DFT-r2SCAN gives In2SnS (space group I-42d) (+3% biaxial strain parallel to (001)) a strain energy per atom of 8.451 meV atom⁻¹ and an average of the two in-plane principal stresses (tension taken as positive) of 1.440 GPa.
DFT-PBEsol predicts that CaZn3In (space group I4mm) (+1% biaxial strain in the (100) plane) has an electronic density of states near the Fermi level (within about 0.2 eV) of 0.428 states/eV per atom, a strain energy per atom of 0.959 meV atom⁻¹ and an average of the two in-plane principal stresses (tension taken as positive) of 0.715 GPa.
DSH predicts that UH2O4 (space group Cmce) (+3% biaxial strain in the (100) plane) has a computed smallest direct gap of 6.221 eV.
DFT-PBEsol gives Fe2Ni3Cu (space group P4/mmm) a formation energy per atom of -0.03 eV per atom.
PET-MAD-S 1.6+D3(BJ) (machine-learned potential) gives TeAsI (space group C2/m) a frequency of the lowest Γ-point optical mode (negative values denote imaginary frequencies) of 43.00 cm⁻¹.
B1WC gives ZrSnTe4 (space group Cmc21) (under uniaxial strain of +1.5% in the [010] direction) a computed smallest direct gap of 0.994 eV.
rev-vdW-DF2 predicts that H8TiN2F6 (space group P-3m1) (at 1 GPa) has a median photon energy of the optical transitions of 10.43 eV.
GAM gives Pb6CdSnTe8 (space group P2/m) a computed VBM–CBM gap of 0.38 eV.
GLLB-SC predicts that ordered Si0.5Ge0.5 (space group P-6m2) (-1.5% biaxial strain parallel to (10-10)) has a conduction-band effective mass of 0.32 m_0.
PBEsol+SOC gives Sr3IrO6 (space group Fm-3m) an electronic density of states near the Fermi level (within about 0.2 eV) of 0.537 states/eV per atom and a maximum local spin moment of 0.032 μB.
DFT-r2SCAN gives RuIrNi2Al4 (space group Pmm2) an electronic density of states near the Fermi level (within about 0.2 eV) of 0.413 states/eV per atom.
r2SCAN+D3(BJ) predicts that Sn3SiS4Se4 (space group P2/m) has an average of the 6 shortest interatomic distances from the Si site of 2.456 Å.
rVV10 gives C31H27NO (space group P1) a V/N of 9.1 Å³/atom. As measured, C31H27NO (P1) has a volume of 9.54 Å³/atom (293 K, diffraction).
DFT-PBEsol gives MoCu3 (space group Fm-3m) a V/N of 12.5 Å³/atom.
SOGGA11-X gives ZrICl (space group C2/m) a computed VBM–CBM gap of 2.61 eV.
PET-MAD-S 1.6 (machine-learned potential) predicts that La8Au2Ag (space group C2/m) has a V/N of 31.1 Å³/atom.